First-principles data

| compound | functional | thermal expansion along c at 300 K by r2SCAN [10⁻⁶/K] | measured |
|---|---|---|---|
| clinoenstatite-type MgGeO3 | r²SCAN, quasi-harmonic to first order | 5.9 | MgGeO3 (R-3): linear thermal expansion coefficient = 7.77 10⁻⁶/K (333 K, X-ray powder diffraction) |